First-principles data

When TaNbMo2S8 [Pm] (2 + 2 superlattice) is calculated with rVV10, the volume is 19.2 Å³ per atom. We ran r²SCAN on CsSnClBr2 [P4/mmm] and found that its volume is 38.0 Å³ per atom. We ran PET-OMat-S (machine-learned potential) on FeNiSeTe [P-6m2] (4 + 4 superlattice) and found that its volume is 17.6 Å³ per atom. We ran MACE-MPA-0+D3(BJ) (machine-learned potential) on WS2 [P63/mmc, No. 194] and found that its volume is 17.9 Å³ per atom. Experimentally, it has a volume of 17.68 Å³/atom (diffraction). We ran PBE+D3(BJ) on TiSnS2Se2 [P3m1] and found that its volume is 21.8 Å³ per atom. When Zn4TeSSe2 [P3m1, No. 156] (3 + 3 superlattice) is calculated with r²SCAN, the volume is 23.4 Å³ per atom. When Zn4TeSeS2 [P-4m2, No. 115] (1 + 1 superlattice) is calculated with PET-OMAD-S+D3(BJ) (machine-learned potential), the volume is 21.3 Å³ per atom. We ran PET-OMAD-S (machine-learned potential) on 2H-AlN and found that its volume is 10.5 Å³ per atom. In the lab, AlN (P63mc) shows a volume of 10.43 Å³/atom (diffraction).